Calculated properties

Compound	Symmetry	System	experimental value	Method	Volume [Å³ per atom]
CaMg6Cu6	Immm	-	-	r2SCAN meta-GGA	16.7
rhombohedral ordered ScSe0.5S0.5	#166	-	-	DFT-LDA	17.8
orthorhombic Cs2HfO3	#64	-	-	r2SCAN meta-GGA	24.6
trigonal Al2O3	#164	NSP calculation	Al2O3 (R-3c): volume = 8.47 Å³/atom (diffraction)	r2SCAN+rVV10	10.2
cubic Sc2V2O7	#227	-	-	r2SCAN meta-GGA	10.3
cubic CoCuGa2	#225	-	-	r2SCAN meta-GGA	12.4
trigonal CdAl4B7	#164	-	-	r2SCAN meta-GGA	9.9
triclinic TiV9O25	#2	-	-	r2SCAN+U	12.5
orthorhombic La2ZrTe4Se	#62	-	-	r2SCAN+rVV10	29.3
cubic KTaO3	-	-	volume = 12.69 Å³/atom (298 K, diffraction)	r2SCANh	12.6
triclinic Sc17SnSe18S18	#1	-	-	r2SCAN meta-GGA	21.7
Sr15Ta8MoO24N8	P1	-	-	r2SCAN meta-GGA	14.8